DFT results

AuCuInSn3 (P3m1), neutral In vacancy (next to 1 Au, 1 Cu and 6 Sn), 36-atom cell by r2SCAN meta-GGA → density of states within about 0.4 eV of the Fermi level 0.384 states/eV per atom
Rh2NiAl4(10-11) surface (R-3m), thickness t = 14.1 Å by r²SCAN+rVV10 → work function 4.23 eV
Hägg carbide (Fe5C2), (001) facet, thickness t = 12.2 Å by PBEsol+DMFT → computed band gap 0.00 eV
La2MnPt3As4 (P-4m2), neutral vacant Pt site (4-fold site), 30-atom simulation cell, with respect to the elemental phases by OFR2 (remark: not the ground state; doubtful: it includes the strain energy of another functional's geometry) → defect formation energy 1.10 eV
Sr3CaZr4N8 (C2/m) by DFT-LDA → computed band gap 0.00 eV
LiSrP (P4/nmm), neutral Sr vacancy, 24-atom cell by r2SCAN meta-GGA (remark: doubtful: the moment doesn't fit the electron count, so bands are partly filled on this k-mesh) → net spin moment of the cell 0.670 μB, largest spin moment on one atom 0.162 μB
L12 MnPt3 (Pm-3m), (311) surface, 7.0 Å film by DFT-LDA → work function 5.28 eV
ordered Sn0.5Ge0.5O2(100) surface (Pmmm), thickness t = 7.6 Å by optB86b-vdW (remark: doubtful: it includes the strain energy of another functional's geometry) → surface energy 2.05 J/m2
BaCaSn (Pnma), (001) surface, 4.8 Å film by GGA-PBEsol → ionization energy 2.23 eV
L12 ZrAl3 (Pm-3m) by SCAN → density of states within about 0.4 eV of the Fermi level 0.408 states/eV per atom
Rb2MgCrH6 (P-3m1) by LAK → energy of formation -0.27 eV/atom
β-quartz silica by r2SCAN meta-GGA → volume 13.7 Å³/atom; vs measured: volume 13.23 Å³/atom (diffraction)